Calculated properties

compound  symmetry  system  theory  remark  theoretical smallest direct gap [eV]  experiment
B2 potassium bromide  -  -  GW (G₀W₀@LDA)  -  6.605  KBr (Fm-3m): band gap = 7.4 eV
GeZrO3  Pm-3m  -  DFT-PBEsol  -  1.796  -
rubidium hexafluoroantimonate  R-3, No. 148  biaxially strained by -2.4% in the (10-10) plane  GW (G₀W₀@PBEsol)  -  9.502  -
ordered In₀.₅Al₀.₅N  R3m, No. 160  -  DFT-PBEsol  -  0.438  In0.5Al0.5N (alloy, wurtzite, P63mc): optical gap = 2.56 eV (film, sputtered on sapphire, degenerate n-type 10^20-10^21 cm-3, Burstein-Moss shifted)
GeS  R3m  -  GW (G₀W₀@PBE)  doubtful: the step to a band edge, which was taken from another method's bands, may not hold here  0.265  GeS (Pnma): smallest direct gap = 1.59 eV (single crystal, 295 K, photoreflectance)
BaHSiTl  P3m1, No. 156  -  DFT-PBE  doubtful: the gap is so narrow that the bands may be crossed or inverted  0.094  -
PbTiO3  Amm2  on the lattice of BaTiO3  PBE0  -  4.344  -
PtSe2  -  sheet  DFT-HSE06  -  2.253  -